Calculated properties

Within HSE06 hybrid DFT, La2YAg (space group I4/mmm) is found to have a theoretical energy band gap of 0.00 eV.
Within DFT (PBEsol), SrZrO3 (space group R-3) is found to have an incompressibility of 124 GPa. Measurements on SrZrO3 (Pnma) find a bulk modulus of 157 GPa (powder, quoted from McKnight et al. and Knight and Bull).
Within r2SCAN meta-GGA, Na4CdAs2 (space group R-3m) is found to have a volume of 28.3 Å^3/atom.
ordered Si0.5Sn0.5 (space group P6_3mc) was studied in r2SCAN meta-GGA, where its volume equals 27.2 Å^3/atom.